ordered Ag2Si0.5Ge0.5S3 (Cm, monoclinic) (at 8 GPa) was studied in PBEsol, where its CBM effective mass equals 0.42 m0.

SrSnTi2O6 (R3, rhombohedral) (on the lattice of SrSnHf2O6) was studied in MACE-MPA-0 (machine-learned potential), where its c11 equals 90.50 GPa, its c12 equals 56.12 GPa, its c13 equals 2.44 GPa, its c33 equals -28.55 GPa and its c44 equals 9.54 GPa.

Within r2SCAN, ordered ScIn0.5Ga0.5O3 (R3, rhombohedral) (R3 order with 67% unlike pairs) is found to have a volume per atom of 12.3 Å³ per atom.

Within rMS-RPBEl, lead iron tantalate (Pb2FeTaO6) (P4/mmm, tetragonal) (remark: not the ground state) is found to have a volume per atom of 13.1 Å³ per atom.

Sr2CuO2I (R-3m, rhombohedral) (-2.4% biaxial strain in the (0001) plane, other dimensions held) was studied in WC, where its elastic strain energy equals 11.26 meV per atom and its mean in-plane stress (negative in compression) equals -3.412 GPa.

Within HSE06, SrMg2Ta2O8 (R3m, rhombohedral) is found to have a calculated minimum vertical band gap of 5.042 eV.

Ni2FeGaN (P4/mmm, tetragonal) was studied in PET-OMat-S (machine-learned potential), where its volume per atom equals 10.8 Å³ per atom.

Within HSE06, Pb2NaCuS2F2 (P-4m2, tetragonal) (remark: doubtful: it includes the strain energy of another functional's geometry) is found to have an enthalpy of formation of -1.22 eV/atom.

C4H6N2Te2Ge (Pmmn, orthorhombic) (at 4 GPa) was studied in rVV10, where its lowest zone-centre optic mode frequency (negative when imaginary) equals 32.31 cm-1.

Within BLYP, Ta4N3 (I4/mmm, tetragonal) is found to have a density of states N(E) averaged over approximately EF ± 0.2 eV of 0.301 states/eV per atom.

Sr3NbFe2S9 (P-3m1, trigonal) was studied in optB86b-vdW (remark: doubtful: it includes the strain energy of another functional's geometry), where its enthalpy of formation equals -1.19 eV/atom.

Within rVV10, As2Sb2Te3 (R-3m, rhombohedral) is found to have a G_VRH of 22.83 GPa, a modulus of elasticity (Hill average) of 57.75 GPa, a c11 of 79.47 GPa, a c12 of 27.29 GPa, a c13 of 27.85 GPa and a c33 of 51.16 GPa.

Within mBEEF, Co8Al (I4/mmm) (no spin) is found to have a density of states N(E) averaged over approximately EF ± 0.4 eV of 1.743 states/eV per atom.

Within r2SCAN, Ba2Au3Se2Te2 (I4/mmm, tetragonal) is found to have a crystal density of 7.173 g/cc, a nearest-neighbor distance averaged over all atoms of 2.830 angstrom, a lattice constant a of 5.454 angstrom, a c-axis length of 19.90 angstrom and an Au-site bond length averaged over the 4 nearest neighbours of 2.740 angstrom.

Within r2SCAN, Be5Fe (F-43m, cubic) (+1.5% uniaxial strain along [001]) is found to have a net magnetization of 0.31 μB per atom.

Within r2SCAN, Rb2AsGeH (P21/m, monoclinic) is found to have a CBM effective mass of 0.21 m0.

Within PBEsol, Pb2HgSnTe4 (R3m, rhombohedral) is found to have an enthalpy of formation of -0.25 eV/atom.

Ti6Y2N (P-3m1) (on the lattice of Ti6In2N) was studied in r2SCAN+SOC (remark: doubtful: the average over energy may be far from the value at the Fermi level itself, and can even change the other way), where its density of states N(E) averaged over approximately EF ± 0.2 eV equals 0.947 states/eV per atom.

Within LAK, Ru3Ni (Pmm2, orthorhombic) is found to have a volume per atom of 13.4 Å³ per atom.

VCo6Ge (P4/mmm, tetragonal) was studied in BLYP, where its net magnetization equals 0.58 μB per atom.

Within r2SCAN+rVV10, FeGeO2 (P4/nmm, tetragonal) (remark: not the ground state) is found to have a density of states N(E) averaged over approximately EF ± 0.2 eV of 0.058 states/eV per atom, a spin polarization near the Fermi level of -79.81 % and a maximum local spin moment of 3.639 μ_B.

Ni7Co (R-3m, rhombohedral) was studied in HISS (remark: doubtful: the cell isn't fully relaxed), where its density of states N(E) averaged over approximately EF ± 0.2 eV equals 0.240 states/eV per atom, its spin polarization near the Fermi level equals -0.16 % and its maximum local spin moment equals 1.994 μ_B.

Sn7Ge2Si5 (R3m, rhombohedral) was studied in PET-OMAD-S (machine-learned potential), where its lowest zone-centre optic mode frequency (negative when imaginary) equals 24.24 cm-1.

Within r2SCAN+rVV10, Al4N2PSb (Cm, monoclinic) is found to have an average distance from the Al site to its first coordination shell of 1.970 angstrom.

Mg2HfTiIr2Zn2 (P-4m2) was studied in SOGGA, where its density of states N(E) averaged over approximately EF ± 0.2 eV equals 0.653 states/eV per atom.

Mo3GeSi5 (I4mm, tetragonal) (+2% biaxial strain in the (110) plane) was studied in HSE06, where its calculated band-gap energy equals 0.00 eV.

Within r2SCAN, NaGaS2 (I-42d, tetragonal) (on the lattice of AgGaS2) is found to have a c11 of 84.31 GPa, a c12 of 63.43 GPa, a c13 of 62.71 GPa, a c33 of 66.95 GPa and a c44 of 16.52 GPa.

Within vdW-DF-cx, Ti2CN (C2/m, monoclinic) is found to have a density of states N(E) averaged over approximately EF ± 0.2 eV of 0.329 states/eV per atom.

Within r2SCAN, TiAu2 (P6/mmm) is found to have a volume per atom of 17.0 Å³ per atom. In experiments on TiAu2 (I4/mmm), the volume is 16.74 Å³/atom (diffraction).

ZnO (P63mc) was studied in r2SCAN, where its volume per atom equals 11.8 Å³ per atom.

Within r2SCAN+D4+SOC, C12H8AuN5O3 (C2) (-1.5% biaxial strain in the (001) plane) is found to have a CBM effective mass of 2.29 m0.

Within r2SCAN, ordered Zr0.5Ti0.5PtPd2 (P4/mmm, tetragonal) is found to have a crystal density of 12.78 g/cc, a nearest-neighbor distance averaged over all atoms of 2.762 angstrom, a lattice constant a of 5.570 angstrom, a c-axis length of 4.001 angstrom and a Ti-site bond length averaged over the 12 nearest neighbours of 2.784 angstrom.